According to r²SCAN, Na5Hf2F13 in C2/m has an atomic volume of 13.1 A^3/atom. In experiments on it, the volume is 13.40 Å³/atom (293 K, diffraction).

According to r2SCAN+rVV10, Cs3Na3Bi2 in R-3m has an atomic volume of 47.0 A^3/atom.

According to GGA-PBE, CaYOs2Si2 in P4mm has an atomic volume of 19.9 A^3/atom.

At the r²SCAN level, ZrTi2S6 in P-31m shows an atomic volume of 21.5 A^3/atom.

According to GGA-PBEsol, YRuAsO in P4/nmm has an atomic volume of 15.9 A^3/atom.

At the r2SCAN+rVV10 level, Mg2Pt3ZnSn3 in I-4m2 shows an atomic volume of 20.1 A^3/atom.

At the GGA-PBEsol level, PbSnSb2Te2 in P3m1 shows an atomic volume of 31.4 A^3/atom.

At the r²SCAN level, NaMgSb in Pnma shows an atomic volume of 26.3 A^3/atom. As measured, NaMgSb (P4/nmm) has a volume of 27.57 Å³/atom (diffraction).

At the r²SCAN level, BaBiO2Cl in Cmcm shows an atomic volume of 22.1 A^3/atom.

At the r²SCAN level, RhSn2 in I4/mcm shows an atomic volume of 19.8 A^3/atom. As measured, it has a volume of 19.25 Å³/atom (diffraction).

According to r²SCAN, half-Heusler TaCoSn in F-43m has an atomic volume of 17.3 A^3/atom.

At the GGA-PBEsol level, LiMgPdZn in F-43m shows an atomic volume of 14.8 A^3/atom.